formula	symmetry	case	method	remark	calculated electronic band gap [eV]	expt.
K2ZnGeCl6	R3, no. 146	-	MS-B86bl	-	4.37	-
potassium hexafluoroplumbate (K2PbF6)	P-3m1, no. 164	-	HISS	-	6.88	-
Mg2CdBN3	P6_3/mmc, no. 194	on the lattice of Mg2ZnBN3	AM05	-	0.00	-
MgScIrCu	F-43m	-	WC	-	0.00	-
wolframite-type nickel molybdate	-	-2% biaxial strain in the (010) plane	HSE06 hybrid DFT	not the ground state	3.04	unstrained NiMoO4 (P2/c): band gap 1.7 eV (polycrystal, 295 K, optical reflectance edge)
zvyagintsevite (Pd3Pb)	-	-	DFT (PBEsol)	-	0.00	-
HgZn4SSe4	R3m, no. 160	-0.5% biaxial strain in the (10-10) plane	HSE06 hybrid DFT	-	1.20	-
RbZnP	P6_3/mmc, no. 194	on the lattice of KZnP	rSCAN	-	1.22	-